Calculated properties

At the HSE06 level, RbCsSc<sub>2</sub>Se<sub>4</sub> [P-6m2, #187] shows a theoretical minimum direct band gap of 3.045 eV. At the r2SCAN level, Cd<sub>3</sub>Zn<sub>2</sub>STe<sub>4</sub> [Cm, #8] (ε<sub>biax</sub> = -1.2% in the (010) plane) shows an energy relative to the unstrained structure of 2.252 meV per atom and a direction-averaged in-plane stress σ<sub>ip</sub> (positive for tension) of -0.999 GPa. According to SOGGA, Nb<sub>2</sub>VMn<sub>3</sub> [P4/mmm, #123] has a single-crystal elastic constant C33 of 478.6 GPa, a single-crystal elastic constant C44 of 73.96 GPa, a ν<sub>H</sub> of 0.316, a polycrystalline longitudinal elastic wave velocity v<sub>l</sub> of 6.746 km/s, a transverse acoustic velocity v<sub>T</sub> in polycrystalline form of 3.499 km/s and a Θ<sub>D</sub> (elastic) of 496.1 K. According to r2SCAN, Sr<sub>6</sub>AsN [C2/m, #12] (uniaxial strain ε = -2% along [100]) has a maximum distance from N to its first-shell neighbors of 2.684 Å and an average lateral strain of 0.866 %. According to r2SCAN, InGaAlP<sub>3</sub> [Cmc2<sub>1</sub>, #36] has an E<sub>form</sub> of -0.53 eV/atom. At the r2SCAN level, In4AlN5 [R3m] shows an E<sub>form</sub> of -0.31 eV/atom. According to PBEsol, boron antimonide (BSb) [P4<sub>2</sub>/mnm, #136] has a cell volume per atom of 18.8 Å³/atom. At the PET-OMat-S (machine-learned potential) level, hexagonal diamond Si [P63/mmc] (+1.5% biaxial strain in the (0001) plane) shows a cell volume per atom of 20.9 Å³/atom. In the lab, unstrained Si (Fd-3m) shows a volume of 20.02 Å³/atom (diffraction). According to HSE06, Ba<sub>4</sub>SeTe<sub>3</sub> [Cmmm, #65] (lattice fixed to that of Pb<sub>4</sub>SeTe<sub>3</sub>) has a theoretical minimum direct band gap of 1.628 eV. At the AM05 level, LaZr<sub>3</sub>Al<sub>8</sub> [P3m1, #156] shows a D(E) averaged from about 0.4 eV below to about 0.4 eV above E<sub>F</sub> of 0.437 states/eV per atom. According to optB88-vdW, PtPbSeTe [Pmn2<sub>1</sub>, #31] has a cell volume per atom of 27.4 Å³/atom. According to MS1, BeTe [F-43m] (+2.25% shear strain between [110] and [001]) has an energy relative to the unstrained structure of 1.912 meV per atom and a shear stress of 1.210 GPa. At the SCAN level, La<sub>2</sub>InCuSi<sub>2</sub> [P-6m2, #187] shows a D(E) averaged from about 0.2 eV below to about 0.2 eV above E<sub>F</sub> of 0.552 states/eV per atom. According to r2SCAN, Mn2W [C2/m] (remark: doubtful) has a D(E) averaged from about 0.2 eV below to about 0.2 eV above E<sub>F</sub> of 0.704 states/eV per atom, a spin polarization near the Fermi level of 52.79 % and a maximum spin magnetic moment on a single atom of 3.372 μB. At the WC level, TiIrBi [F-43m, #216] shows an incompressibility of 151 GPa. At the PET-OMat-S (machine-learned potential) level, HfZrSi [Ima2, #46] shows an E<sub>form</sub> of -0.76 eV/atom.